Calculated properties

According to DFT (PBE), NbC (#194) (under an applied pressure of 10 GPa) has an average volume per atom of 11.5 Å3/atom. In experiments on NbC (Fm-3m) at ambient pressure, the volume is 11.16 Å³/atom (diffraction).